Computed values

1. Ir2Pt2SiGe3 (space group Pm): MACE-MPA-0 (machine-learned potential) cell volume per atom 16 Å³ per atom
2. Ca2SbPO6 (space group Fm-3m), at 4 GPa: GGA-PBE cell volume per atom 12 Å³ per atom
3. wurtzite GaAs (space group P63mc): GGA-PBE cell volume per atom 24 Å³ per atom; vs experimental value: GaAs (F-43m): volume 22.59 Å³/atom (diffraction)
4. SiGe (space group Imm2), -1.5% biaxial strain in the (100) plane: PET-OMAD-S (machine-learned potential) cell volume per atom 21 Å³ per atom